First-principles data

formula, space group, functional, remark, result, measured
alpha-HgI2, No. 137, r2SCAN+D3(BJ), -, cell volume per atom 40.9 Å³/atom, volume 39.46 Å³/atom (diffraction)
ordered PbS0.5Te0.5, No. 12, PBEsol, doubtful, orientationally averaged effective hole mass (harmonic average) 0.115 m_e, -